Relaxed structures from a DFT study of Ni on Ge's site in GeSe2 (I-42d)

They can include metastable forms and reference structures, such as a clean host or a free molecule. Learned potentials proposed many of the starting structures, and made any amorphous part.

A periodic cell (Ge15NiSe32, charge -4, net moment 2 μB), relaxed in r2SCAN+rVV10:
48
Lattice="-11.5864 0 0 0 -11.5864 0 -5.7932 -5.7932 9.6418" pbc="T T T"
Ge -5.78 -5.825 0.08
Ni -11.542 -11.615 0.305
Se -4.348 -10.157 1.1
Se -10.04 -9.958 1.102
Se -10.211 -4.381 1.115
Se -1.505 -1.601 1.127
Se -7.116 -1.418 1.093
Se -1.346 -7.214 1.192
Se -4.309 -4.346 1.226
Se -7.227 -7.259 1.282
Ge -5.861 -8.84 2.441
Ge -11.361 -8.603 2.402
Ge -11.747 -2.997 2.358
Ge -5.695 -2.807 2.399
Se -10.135 -13.132 3.401
Se -12.957 -10.078 3.466
Se -4.298 -7.359 3.475
Se -7.205 -4.271 3.485
Se -4.283 -13.085 3.728
Se -7.255 -10.083 3.81
Se -10.11 -7.205 3.803
Se -12.992 -4.378 3.809
Ge -14.403 -8.718 4.738
Ge -8.704 -2.891 4.726
Ge -14.455 -14.534 5.115
Ge -8.675 -8.61 5.275
Se -12.818 -12.793 5.928
Se -10.441 -10.544 5.891
Se -6.887 -6.83 5.921
Se -7.328 -13.053 6.009
Se -4.242 -10.143 5.986
Se -13.081 -7.255 6.014
Se -4.518 -4.603 5.969
Se -9.998 -4.351 6.022
Ge -8.881 -11.669 7.186
Ge -14.34 -11.537 7.203
Ge -14.646 -5.939 7.299
Ge -8.371 -5.636 7.276
Se -13.005 -16.006 8.248
Se -10.017 -7.208 8.18
Se -15.865 -13.026 8.275
Se -7.288 -10.209 8.256
Se -13.064 -10.129 8.624
Se -10.076 -13.108 8.661
Se -15.894 -7.231 8.716
Se -7.213 -15.933 8.771
Ge -11.485 -5.814 9.444
Ge -5.794 -11.611 9.502

A periodic cell (Ge31NiSe64, charge -2, net moment 2 μB), relaxed in r2SCAN+rVV10:
96
Lattice="0 -11.5864 -9.6418 -11.5864 0 -9.6418 11.5864 0 -9.6418" pbc="T T T"
Se -1.459 -10.133 -25.398
Se -4.314 -10.11 -22.902
Se 1.457 -10.136 -22.926
Se -1.452 -7.234 -22.926
Ge 2.893 -11.58 -21.72
Se -7.188 -10.18 -20.57
Se -1.446 -10.154 -20.5
Se 4.315 -10.147 -20.482
Se -4.351 -7.223 -20.513
Se 1.436 -7.219 -20.517
Se -1.46 -4.342 -20.483
Ge -5.795 -11.584 -19.3
Ge 0.002 -11.585 -19.29
Ge 5.798 -11.582 -19.303
Ge 0.012 -5.772 -19.288
Se -10.197 -10.198 -18.186
Se -1.39 -1.38 -18.185
Se -4.356 -10.143 -18.08
Se 1.437 -10.135 -18.084
Se 7.23 -10.115 -18.104
Se -7.242 -7.257 -18.122
Se -1.43 -7.251 -18.111
Se 4.352 -7.228 -18.08
Se -4.35 -4.318 -18.126
Se 1.42 -4.371 -18.035
Ge -11.503 -8.758 -16.976
Ge -0.086 -2.824 -16.977
Ge -5.802 -8.687 -16.894
Ge -0.003 -8.684 -16.877
Ge 5.783 -8.695 -16.878
Se 1.453 -1.45 -15.751
Se -7.258 -10.11 -15.689
Se -1.451 -10.112 -15.672
Se 4.341 -10.13 -15.663
Se 1.468 -7.278 -15.666
Se 7.224 -7.262 -15.657
Se -4.343 -7.235 -15.721
Se -7.249 -4.343 -15.725
Se 4.359 -4.324 -15.662
Se -4.335 -1.468 -15.685
Se -10.194 -7.252 -15.642
Se -1.4 -4.328 -15.647
Ge -8.706 -8.665 -14.492
Ge -2.933 -8.688 -14.479
Ge 8.73 -8.707 -14.512
Ge -8.654 -2.893 -14.475
Ge -2.883 -2.914 -14.492
Ge 2.855 -2.878 -14.514
Ge 2.871 -8.741 -14.423
Se -4.379 -10.181 -13.376
Se -7.209 -1.398 -13.373
Se -7.247 -7.255 -13.254
Se -1.484 -7.228 -13.3
Se 4.314 -7.235 -13.279
Se -10.105 -4.348 -13.294
Se 1.448 -4.346 -13.283
Se 7.27 -4.344 -13.277
Se 4.312 -1.47 -13.269
Se -1.459 -1.442 -13.288
Se 1.459 -10.171 -13.191
Se -4.342 -4.321 -13.25
Ge -8.685 -5.79 -12.068
Ge -2.905 -5.791 -12.069
Ge 2.878 -5.791 -12.065
Ge 8.705 -5.791 -12.064
Ge -2.894 -0.003 -12.074
Ge -2.893 -11.471 -12.011
Ge -8.697 -0.112 -12.007
Se -1.441 -4.362 -10.873
Se 4.345 -4.357 -10.87
Se 1.445 -1.43 -10.864
Se 7.185 -1.403 -10.933
Se -4.328 -7.235 -10.839
Se 1.453 -7.24 -10.847
Se -7.264 -4.349 -10.831
Se -4.318 -1.436 -10.838
Se -1.591 -10.084 -10.735
Se -10 -1.499 -10.735
Ni 0 -11.582 -9.861
Ge -5.793 -5.793 -9.657
Ge 5.791 -5.79 -9.653
Ge -0.014 -5.81 -9.648
Se 1.429 -4.329 -8.474
Se -7.227 -1.463 -8.457
Se -1.422 -7.207 -8.389
Se -4.352 -4.355 -8.441
Se -1.435 -1.444 -8.439
Se 4.355 -1.432 -8.439
Ge 5.798 -2.89 -7.253
Ge -5.783 -2.891 -7.236
Ge 0.004 -2.899 -7.235
Se -1.469 -4.306 -6.028
Se -4.343 -1.456 -6.019
Se 1.448 -1.469 -6.025
Ge -2.868 -2.844 -4.781
Se -1.46 -1.408 -3.553

A periodic cell (Ge31NiSe64, net moment 2 μB), relaxed in r2SCAN+rVV10:
96
Lattice="0 -11.5864 -9.6418 -11.5864 0 -9.6418 11.5864 0 -9.6418" pbc="T T T"
Se -1.445 -10.146 -25.373
Se -4.317 -10.14 -22.927
Se 1.437 -10.133 -22.92
Se -1.449 -7.243 -22.925
Ge 2.878 -11.581 -21.717
Ge 8.698 -11.558 -21.649
Se -1.452 -10.152 -20.496
Se -7.228 -10.14 -20.493
Se 4.325 -10.146 -20.508
Se -4.357 -7.22 -20.506
Se 1.443 -7.236 -20.509
Se -1.444 -4.361 -20.516
Ge -5.781 -11.576 -19.289
Ge -0.002 -11.584 -19.287
Ge 5.77 -11.584 -19.297
Ge -0.005 -5.802 -19.301
Se -10.194 -10.125 -18.252
Se -1.408 -1.454 -18.255
Se 7.224 -10.153 -18.088
Se -4.349 -10.124 -18.085
Se 1.438 -10.134 -18.087
Se -7.241 -7.228 -18.085
Se -1.446 -7.246 -18.091
Se 4.351 -7.243 -18.083
Se 1.44 -4.355 -18.108
Se -4.357 -4.337 -18.094
Ge -0.024 -2.872 -16.965
Ge -5.804 -8.686 -16.889
Ge -0.008 -8.693 -16.882
Ge 5.785 -8.698 -16.881
Se -7.277 -10.127 -15.708
Se -1.455 -10.128 -15.672
Se 4.338 -10.133 -15.666
Se -10.168 -7.272 -15.703
Se -4.362 -7.259 -15.663
Se 1.438 -7.268 -15.661
Se 7.246 -7.269 -15.683
Se -7.239 -4.316 -15.668
Se -1.445 -4.315 -15.71
Se 4.321 -4.313 -15.691
Se -4.324 -1.45 -15.702
Se 1.427 -1.441 -15.739
Ge -8.714 -8.686 -14.488
Ge -2.906 -8.697 -14.461
Ge 2.883 -8.709 -14.451
Ge 8.718 -8.705 -14.497
Ge -2.886 -2.893 -14.485
Ge 2.855 -2.875 -14.501
Se -4.341 -10.138 -13.251
Se -1.457 -7.256 -13.252
Se -7.269 -7.23 -13.292
Se 4.322 -7.238 -13.27
Se -4.331 -4.344 -13.283
Se 1.438 -4.333 -13.28
Se 7.253 -4.334 -13.266
Se -1.449 -1.445 -13.278
Se 4.306 -1.439 -13.294
Se 1.446 -10.144 -13.223
Se -10.14 -4.316 -13.245
Se -7.261 -1.435 -13.244
Ge -8.7 -5.791 -12.064
Ge -2.9 -5.79 -12.062
Ge 2.88 -5.784 -12.076
Ge 8.687 -5.8 -12.078
Ge -2.89 -0.003 -12.069
Ge -8.708 -0.011 -12
Se -4.356 -7.223 -10.861
Se 1.425 -7.217 -10.864
Se -7.248 -4.358 -10.859
Se 4.329 -4.353 -10.864
Se -1.464 -4.341 -10.859
Se -4.339 -1.432 -10.856
Se 1.441 -1.433 -10.858
Se 7.215 -1.43 -10.864
Se -1.47 -10.177 -10.711
Se -10.135 -1.392 -10.713
Ni -0.01 -11.579 -9.668
Ge -0.011 -5.771 -9.652
Ge 5.784 -5.783 -9.653
Ge -5.8 -5.79 -9.646
Se -1.451 -7.223 -8.461
Se -4.361 -4.339 -8.444
Se 1.44 -4.335 -8.444
Se -7.235 -1.424 -8.439
Se -1.442 -1.444 -8.441
Se 4.339 -1.443 -8.442
Ge 0.002 -8.714 -7.319
Ge -5.797 -2.887 -7.24
Ge 0.001 -2.889 -7.236
Ge 5.791 -2.886 -7.248
Se -1.451 -4.311 -6.019
Se 1.444 -1.452 -6.025
Se -4.351 -1.447 -6.029
Ge -2.893 -2.867 -4.811
Ge 2.899 -2.879 -4.814
Se -1.458 -1.431 -3.585

A periodic cell (Ge31NiSe64, charge +2), relaxed in r2SCAN+rVV10:
96
Lattice="0 -11.5864 -9.6418 -11.5864 0 -9.6418 11.5864 0 -9.6418" pbc="T T T"
Ge -0.03 -8.731 -26.521
Se -1.455 -10.15 -25.275
Ge -2.896 -8.681 -24.079
Ge 2.877 -8.699 -24.109
Se -4.336 -10.151 -22.903
Se 1.453 -10.126 -22.873
Se -1.45 -7.23 -22.888
Ge 2.893 -5.79 -21.69
Se -1.454 -10.147 -20.48
Se 4.377 -10.143 -20.508
Se -4.331 -7.222 -20.485
Se 1.459 -7.229 -20.478
Se -1.414 -4.333 -20.505
Se -7.325 -10.132 -20.423
Ge -5.799 -11.577 -19.291
Ge 0.018 -5.779 -19.285
Se -10.226 -10.243 -18.152
Se -1.359 -1.343 -18.15
Se 7.245 -10.161 -18.063
Se -4.357 -10.13 -18.098
Se 1.438 -10.131 -18.082
Se 4.365 -7.252 -18.081
Se -7.232 -7.233 -18.074
Se -1.427 -7.198 -18.06
Se -4.353 -4.346 -18.081
Se 1.461 -4.252 -18.149
Ge -5.8 -8.699 -16.884
Ge -0.003 -8.688 -16.88
Ge 5.806 -8.685 -16.867
Ge 0.033 -2.852 -16.878
Ge 5.778 -2.896 -16.869
Se -7.288 -10.147 -15.709
Se -1.467 -10.133 -15.695
Se 4.347 -10.139 -15.687
Se -10.145 -7.279 -15.717
Se 7.256 -7.249 -15.664
Se -1.441 -4.311 -15.727
Se 4.328 -4.336 -15.671
Se -4.296 -1.439 -15.705
Se -4.379 -7.26 -15.643
Se 1.424 -7.247 -15.649
Se -7.205 -4.319 -15.64
Se 1.456 -1.431 -15.631
Ge -2.899 -8.7 -14.473
Ge 2.907 -8.689 -14.488
Ge -2.869 -2.887 -14.47
Ge 2.896 -2.906 -14.438
Se 1.449 -10.14 -13.287
Se -7.268 -7.216 -13.303
Se -4.312 -4.364 -13.3
Se 4.334 -1.432 -13.264
Se -4.328 -10.12 -13.213
Se -1.45 -7.275 -13.234
Se 4.331 -7.261 -13.245
Se 1.448 -4.351 -13.242
Se -10.135 -4.3 -13.228
Se 7.252 -4.316 -13.24
Se -7.257 -1.456 -13.212
Se -1.449 -1.457 -13.233
Ge 2.878 -11.571 -12.053
Ge -2.89 -5.792 -12.044
Ge 2.893 -5.809 -12.046
Ge 8.69 -5.777 -12.049
Ge -2.897 -0.001 -12.042
Ge 2.898 0.001 -12.038
Se 1.41 -7.251 -10.86
Se -4.353 -7.23 -10.858
Se -7.231 -4.354 -10.858
Se -4.38 -1.439 -10.869
Se -1.381 -10.2 -10.765
Se -1.458 -4.355 -10.823
Se 4.323 -4.363 -10.837
Se -10.214 -1.377 -10.772
Se 1.454 -1.441 -10.838
Se 7.324 -1.448 -10.783
Ni -0.002 -11.583 -9.672
Ge -5.791 -5.791 -9.639
Ge -0.015 -5.805 -9.631
Ge 5.794 -5.791 -9.647
Ge 0.001 0.001 -9.64
Ge 5.801 -0.003 -9.649
Se -1.465 -7.325 -8.495
Se 4.361 -1.448 -8.451
Se 1.43 -4.38 -8.414
Se -4.365 -4.328 -8.439
Se -7.247 -1.416 -8.421
Se -1.437 -1.45 -8.435
Ge 0.003 -2.893 -7.233
Ge 5.804 -2.884 -7.242
Se -1.429 -4.33 -6.007
Se -4.353 -1.445 -6.039
Se 1.466 -1.448 -6.046
Ge -2.907 -2.89 -4.839
Ge 2.903 -2.88 -4.827
Se -1.448 -1.435 -3.647
Ge -2.878 -0.008 -2.411

A periodic cell (Ge31NiSe64, charge -4, net moment 2 μB), relaxed in r2SCAN+rVV10:
96
Lattice="0 -11.5864 -9.6418 -11.5864 0 -9.6418 11.5864 0 -9.6418" pbc="T T T"
Se -1.367 -10.116 -25.332
Se -4.341 -10.109 -22.952
Se 1.543 -10.086 -22.878
Se -1.487 -7.247 -22.919
Se -7.254 -10.16 -20.586
Se -1.463 -10.157 -20.552
Se 1.321 -7.111 -20.58
Se 4.37 -10.175 -20.482
Se -4.369 -7.219 -20.521
Se -1.57 -4.314 -20.465
Ge -5.866 -11.559 -19.304
Ge -0.083 -5.745 -19.281
Ni -0.009 -0.002 -19.063
Se 4.43 -7.215 -18.275
Se -10.042 -10.059 -18.155
Se 1.441 -10.117 -18.202
Se -1.564 -1.536 -18.16
Se -4.4 -10.117 -18.106
Se -1.484 -7.272 -18.116
Se -7.235 -7.237 -18.08
Se -4.363 -4.338 -18.092
Se 7.257 -10.21 -18.033
Se 1.282 -4.351 -17.964
Ge 0.005 -8.697 -16.952
Ge 5.762 -8.635 -17.019
Ge -11.367 -8.719 -16.856
Ge -5.815 -2.928 -16.853
Ge -0.233 -2.871 -16.863
Ge -5.782 -8.656 -16.85
Se -1.436 -10.163 -15.789
Se 1.501 -7.283 -15.783
Se 7.276 -7.261 -15.777
Se 4.294 -4.335 -15.792
Se 4.4 -10.112 -15.706
Se -4.278 -7.25 -15.695
Se -7.317 -4.329 -15.694
Se 1.354 -1.478 -15.695
Se -7.207 -10.014 -15.543
Se -10.123 -7.192 -15.495
Se -1.485 -4.397 -15.515
Se -4.386 -1.576 -15.546
Ge 8.71 -8.698 -14.553
Ge 2.862 -2.901 -14.566
Ge -2.842 -8.737 -14.505
Ge 2.889 -8.743 -14.512
Ge -8.587 -8.52 -14.303
Ge -3.008 -3.07 -14.308
Se -1.359 -7.247 -13.456
Se -4.269 -10.229 -13.378
Se 4.33 -7.231 -13.353
Se -10.241 -4.336 -13.447
Se -7.33 -1.351 -13.376
Se 1.471 -4.354 -13.292
Se 7.238 -4.351 -13.342
Se 4.325 -1.48 -13.329
Se 1.437 -10.086 -13.229
Se -1.553 -1.505 -13.236
Se -7.214 -7.087 -12.993
Se -4.381 -4.5 -12.995
Ge 2.906 -5.814 -12.098
Ge 8.664 -5.776 -12.098
Ge -2.955 -0.001 -12.077
Ge 2.941 -0.012 -12.081
Ge -2.788 -11.507 -12.001
Ge -2.803 -6.058 -11.977
Ge -8.792 -5.528 -11.975
Ge -8.814 -0.074 -11.999
Se 7.234 -1.422 -10.955
Se -1.325 -4.477 -10.944
Se 4.354 -4.363 -10.883
Se 1.449 -1.447 -10.917
Se -1.358 -10.213 -10.769
Se 1.545 -7.276 -10.83
Se -10.245 -1.371 -10.773
Se -4.386 -1.418 -10.834
Se -3.823 -7.575 -10.617
Se -7.775 -4.01 -10.616
Ge -5.798 -5.797 -10.238
Ge -0.003 -0.008 -9.717
Ge 5.851 -0.029 -9.663
Ge 0.07 -5.844 -9.634
Ge 5.786 -5.79 -9.647
Se -4.438 -4.382 -8.632
Se -1.449 -1.475 -8.554
Se 1.473 -4.318 -8.467
Se 4.383 -1.471 -8.465
Se -7.268 -1.377 -8.387
Se -1.296 -7.239 -8.317
Ge -5.772 -2.959 -7.382
Ge -0.017 -2.899 -7.3
Se -1.517 -4.307 -6.13
Se -4.418 -1.479 -6.064
Se 1.416 -1.428 -6.132
Ge -2.907 -2.845 -4.865
Ge 2.832 -2.849 -4.856
Se -1.454 -1.501 -3.585

A periodic cell (Ge31NiSe64, charge -1, net moment 3 μB), relaxed in r2SCAN+rVV10:
96
Lattice="0 -11.5864 -9.6418 -11.5864 0 -9.6418 11.5864 0 -9.6418" pbc="T T T"
Se -1.458 -10.132 -25.346
Ge -2.876 -8.7 -24.118
Se -4.33 -10.129 -22.901
Se 1.459 -10.135 -22.905
Se -1.453 -7.239 -22.903
Se -7.247 -10.169 -20.518
Se -1.453 -10.156 -20.495
Se 4.333 -10.152 -20.491
Se -4.355 -7.222 -20.496
Se 1.433 -7.221 -20.503
Se -1.458 -4.353 -20.49
Ge -0.004 -5.784 -19.28
Ge 5.788 -5.797 -19.287
Se -10.18 -10.156 -18.143
Se -4.365 -10.146 -18.084
Se 1.438 -10.139 -18.083
Se 7.236 -10.143 -18.093
Se -7.245 -7.247 -18.089
Se -1.446 -7.247 -18.09
Se 4.352 -7.247 -18.081
Se -4.353 -4.34 -18.093
Se 1.417 -4.342 -18.068
Se -1.421 -1.426 -18.144
Ge -11.54 -8.726 -16.913
Ge -5.802 -8.694 -16.884
Ge -0.006 -8.689 -16.881
Ge 5.793 -8.7 -16.883
Ge -0.059 -2.858 -16.92
Se -7.254 -10.121 -15.675
Se -1.455 -10.122 -15.678
Se 4.344 -10.136 -15.678
Se -4.349 -7.256 -15.687
Se 1.453 -7.262 -15.678
Se 7.235 -7.266 -15.666
Se -7.253 -4.336 -15.689
Se 4.335 -4.327 -15.674
Se -4.346 -1.471 -15.67
Se 1.447 -1.459 -15.706
Se -10.173 -7.247 -15.638
Se -1.43 -4.336 -15.648
Ge -8.7 -8.676 -14.473
Ge -2.916 -8.699 -14.465
Ge 2.889 -8.71 -14.46
Ge -8.68 -2.894 -14.46
Ge -2.897 -2.913 -14.469
Ge 2.866 -2.89 -14.48
Se -4.353 -10.17 -13.307
Se -7.251 -7.247 -13.254
Se -1.47 -7.247 -13.271
Se 4.323 -7.236 -13.272
Se -10.128 -4.339 -13.261
Se -4.347 -4.343 -13.251
Se 1.443 -4.346 -13.261
Se 7.248 -4.349 -13.272
Se -1.465 -1.452 -13.266
Se 4.322 -1.46 -13.265
Se -7.251 -1.423 -13.295
Se 1.451 -10.125 -13.236
Ge -8.693 -5.794 -12.061
Ge -2.904 -5.799 -12.062
Ge 2.883 -5.796 -12.059
Ge 8.688 -5.793 -12.062
Ge -2.903 -0.006 -12.062
Ge 2.893 -0.002 -12.063
Ge -2.865 -11.533 -12.036
Ge -8.733 -0.05 -12.031
Se -1.453 -4.368 -10.855
Se 4.334 -4.36 -10.852
Se 1.442 -1.436 -10.854
Se 7.239 -1.417 -10.882
Se -1.436 -10.18 -10.802
Se -4.346 -7.233 -10.846
Se 1.44 -7.236 -10.848
Se -7.253 -4.36 -10.843
Se -10.168 -1.403 -10.802
Se -4.343 -1.439 -10.846
Ge -5.808 0 -9.656
Ge 5.798 -0.005 -9.659
Ni -0.007 -11.583 -9.648
Ge -0.011 -5.804 -9.636
Ge 5.784 -5.791 -9.64
Ge -0.002 0 -9.644
Se 1.436 -4.341 -8.451
Se -1.432 -7.24 -8.415
Se -4.359 -4.349 -8.44
Se -7.248 -1.449 -8.45
Se -1.442 -1.446 -8.439
Se 4.358 -1.44 -8.436
Ge -5.803 -2.896 -7.245
Ge -0.003 -2.901 -7.239
Ge 5.792 -2.899 -7.239
Se -1.464 -4.327 -6.039
Se -4.356 -1.459 -6.037
Se 1.444 -1.47 -6.03
Ge -2.897 -2.879 -4.817
Se -1.463 -1.457 -3.599

A periodic cell (Ge31NiSe64, charge +1, net moment 3 μB), relaxed in r2SCAN+rVV10:
96
Lattice="0 -11.5864 -9.6418 -11.5864 0 -9.6418 11.5864 0 -9.6418" pbc="T T T"
Se -1.418 -10.149 -25.325
Ge -2.875 -8.7 -24.118
Se -4.318 -10.153 -22.924
Se 1.45 -10.124 -22.895
Se -1.452 -7.239 -22.912
Ge 2.888 -11.579 -21.693
Ge 8.687 -11.568 -21.668
Se -7.263 -10.131 -20.473
Se -1.452 -10.15 -20.49
Se 4.351 -10.143 -20.5
Se -4.347 -7.225 -20.503
Se 1.456 -7.234 -20.494
Se -1.428 -4.354 -20.516
Ge -5.792 -11.573 -19.289
Ge 0.007 -5.796 -19.295
Ge 5.79 -5.791 -19.277
Se -10.192 -10.139 -18.241
Se -1.402 -1.447 -18.243
Se 7.23 -10.157 -18.065
Se -4.356 -10.125 -18.088
Se 1.435 -10.134 -18.082
Se -7.235 -7.227 -18.087
Se -1.436 -7.226 -18.079
Se 4.355 -7.244 -18.072
Se -4.352 -4.343 -18.092
Se 1.45 -4.318 -18.117
Ge -5.808 -8.689 -16.887
Ge -0.008 -8.693 -16.877
Ge 5.792 -8.689 -16.865
Ge -0.016 -2.886 -16.924
Ge 5.787 -2.892 -16.87
Se -7.29 -10.13 -15.709
Se -1.464 -10.133 -15.682
Se 4.343 -10.137 -15.666
Se -10.152 -7.251 -15.695
Se -4.369 -7.258 -15.658
Se 7.257 -7.259 -15.671
Se -7.219 -4.317 -15.661
Se -1.448 -4.335 -15.702
Se 4.319 -4.322 -15.681
Se -4.289 -1.452 -15.707
Se 1.408 -1.441 -15.689
Se 1.427 -7.263 -15.644
Ge -8.708 -8.68 -14.474
Ge -2.91 -8.702 -14.468
Ge 2.887 -8.708 -14.458
Ge -2.879 -2.906 -14.467
Ge 2.869 -2.884 -14.479
Se 4.325 -7.253 -13.26
Se -7.265 -7.218 -13.288
Se -4.327 -4.364 -13.28
Se 1.443 -4.341 -13.265
Se 7.254 -4.325 -13.258
Se -1.447 -1.46 -13.252
Se 4.314 -1.428 -13.289
Se 1.445 -10.163 -13.245
Se -4.349 -10.134 -13.246
Se -1.459 -7.287 -13.226
Se -10.127 -4.298 -13.229
Se -7.245 -1.444 -13.238
Ge 2.892 -5.792 -12.067
Ge 8.685 -5.791 -12.068
Ge -2.89 -0.008 -12.054
Ge -8.691 -5.783 -12.048
Ge -2.898 -5.803 -12.047
Ge -8.695 -0.01 -12.021
Se 1.421 -7.229 -10.871
Se 4.331 -4.352 -10.858
Se -4.361 -1.434 -10.858
Se -4.355 -7.233 -10.844
Se -1.464 -4.356 -10.84
Se -7.236 -4.35 -10.846
Se 1.45 -1.438 -10.848
Se 7.252 -1.444 -10.836
Se -1.467 -10.183 -10.699
Se -10.134 -1.396 -10.701
Ni -0.006 -11.583 -9.662
Ge 5.791 -5.785 -9.657
Ge -0.009 -5.79 -9.642
Ge 0 0 -9.644
Ge 5.788 -0.001 -9.648
Se -1.452 -7.264 -8.464
Se 1.436 -4.358 -8.43
Se -4.361 -4.336 -8.434
Se -1.435 -1.45 -8.437
Se -7.236 -1.418 -8.424
Se 4.355 -1.444 -8.436
Ge 0.009 -8.704 -7.274
Ge 0.005 -2.893 -7.231
Ge 5.808 -2.885 -7.243
Se -1.438 -4.32 -6.005
Se -4.351 -1.446 -6.026
Se 1.458 -1.449 -6.037
Ge -2.893 -2.873 -4.817
Ge 2.909 -2.877 -4.823
Se -1.453 -1.413 -3.608

A periodic cell (Ge15NiSe32, charge +2), relaxed in HSE06:
48
Lattice="-11.5864 0 0 0 -11.5864 0 -5.7932 -5.7932 9.6418" pbc="T T T"
Ge -11.592 -5.787 0.021
Ge -5.807 -5.797 0.003
Se -10.278 -10.255 1.099
Se -1.445 -7.328 1.143
Se -1.328 -1.32 1.098
Se -4.338 -10.174 1.206
Se -7.226 -7.261 1.203
Se -10.149 -4.297 1.17
Se -4.379 -4.342 1.2
Se -7.248 -1.414 1.176
Ge -11.631 -8.739 2.424
Ge -5.778 -8.691 2.392
Ge -5.815 -2.877 2.374
Ge -11.555 -2.846 2.395
Se -4.292 -13.03 3.519
Se -10.118 -13.01 3.619
Se -7.247 -10.115 3.592
Se -10.157 -7.301 3.577
Se -4.316 -7.268 3.591
Se -13.031 -4.29 3.556
Se -7.233 -4.29 3.626
Se -13.043 -10.17 3.652
Ge -8.692 -14.461 4.833
Ge -14.492 -8.7 4.838
Ge -8.673 -8.683 4.826
Ge -2.926 -2.899 4.791
Se -13.084 -13.067 6.032
Se -10.097 -10.142 6.025
Se -13.051 -7.238 6.033
Se -7.236 -7.208 6.009
Se -10.113 -4.353 6.035
Se -4.357 -4.36 5.999
Se -7.244 -13.104 6.125
Se -4.349 -10.098 6.087
Ge -14.503 -11.607 7.242
Ge -14.493 -5.778 7.219
Ge -8.669 -5.776 7.241
Ge -8.68 -11.579 7.257
Se -15.971 -13.027 8.449
Se -13.039 -10.178 8.417
Se -13.075 -15.942 8.459
Se -10.125 -13.009 8.455
Se -7.221 -10.136 8.455
Se -15.945 -7.19 8.531
Se -10.054 -7.211 8.5
Se -7.221 -15.968 8.612
Ni -5.773 -5.801 9.542
Ge -11.585 -5.786 9.628

A periodic cell (Ge15NiSe32, charge +2), relaxed in HSE06:
48
Lattice="-11.5864 0 0 0 -11.5864 0 -5.7932 -5.7932 9.6418" pbc="T T T"
Ge -5.814 -5.8 0.026
Ge -11.578 -5.809 0.1
Se -10.226 -10.09 1.015
Se -1.368 -1.459 0.991
Se -4.351 -10.192 1.224
Se -7.215 -7.279 1.217
Se -1.425 -7.313 1.245
Se -4.405 -4.299 1.187
Se -7.252 -1.317 1.193
Se -10.153 -4.356 1.285
Ge -5.77 -8.702 2.417
Ge -11.619 -2.861 2.389
Ge -5.84 -2.853 2.369
Ge -11.576 -8.74 2.47
Se -10.195 -12.968 3.575
Se -4.356 -13.035 3.588
Se -12.99 -10.215 3.643
Se -7.219 -10.127 3.641
Se -10.129 -7.302 3.646
Se -4.297 -7.302 3.612
Se -13.067 -4.294 3.586
Se -7.286 -4.256 3.584
Ge -8.763 -14.436 4.78
Ge -14.449 -8.739 4.819
Ge -2.969 -2.923 4.813
Ge -8.631 -8.684 4.868
Se -10.216 -4.356 5.872
Se -13.134 -13.065 6.036
Se -10.048 -10.171 6.05
Se -12.977 -7.282 5.958
Se -7.242 -7.144 6.03
Se -4.346 -4.446 6.018
Se -4.333 -10.069 6.119
Se -7.29 -13.193 6.173
Ge -8.753 -5.695 7.145
Ge -14.397 -5.83 7.17
Ge -14.519 -11.606 7.275
Ge -8.667 -11.596 7.316
Se -13.012 -15.908 8.348
Se -13.049 -10.187 8.449
Se -10.092 -7.18 8.41
Se -7.421 -15.857 8.531
Se -15.988 -13.036 8.476
Se -10.115 -13.013 8.511
Se -7.172 -10.156 8.482
Se -15.604 -7.239 8.691
Ni -5.782 -5.772 9.372
Ge -11.575 -5.747 9.563

A periodic cell (Ge15NiSe32, charge +1, net moment 3 μB), relaxed in HSE06:
48
Lattice="-11.5864 0 0 0 -11.5864 0 -5.7932 -5.7932 9.6418" pbc="T T T"
Ge -5.799 -5.794 0.011
Ge -0.003 -5.797 0.001
Se -10.201 -10.162 1.036
Se -1.399 -1.522 0.99
Se -4.35 -10.161 1.223
Se -7.209 -7.263 1.216
Se -1.437 -7.272 1.181
Se -10.175 -4.329 1.193
Se -4.372 -4.341 1.206
Se -7.221 -1.421 1.204
Ge -11.588 -8.724 2.368
Ge -5.768 -8.684 2.43
Ge -11.628 -2.899 2.392
Ge -5.787 -2.872 2.401
Se -4.271 -13.033 3.548
Se -10.175 -13.023 3.564
Se -12.999 -10.149 3.624
Se -7.217 -10.104 3.647
Se -10.161 -7.284 3.588
Se -4.308 -7.256 3.62
Se -13.045 -4.338 3.627
Se -7.233 -4.284 3.621
Ge -8.727 -14.454 4.787
Ge -14.453 -8.694 4.82
Ge -8.686 -8.675 4.828
Ge -2.912 -2.906 4.824
Se -13.068 -13.05 6.033
Se -10.106 -10.142 6.019
Se -7.267 -7.207 6.036
Se -10.14 -4.358 5.964
Se -4.342 -4.375 6.028
Se -7.287 -13.084 6.063
Se -4.304 -10.118 6.053
Se -13.045 -7.249 6.06
Ge -8.689 -11.577 7.247
Ge -8.702 -5.746 7.227
Ge -14.48 -11.6 7.255
Ge -14.484 -5.789 7.261
Se -13.042 -15.918 8.436
Se -15.949 -13.031 8.439
Se -7.199 -10.14 8.409
Se -10.124 -13.007 8.457
Se -13.044 -10.161 8.453
Se -10.114 -7.19 8.451
Se -7.277 -15.962 8.587
Se -15.892 -7.171 8.597
Ge -11.591 -17.357 9.636
Ni -5.816 -5.813 9.62
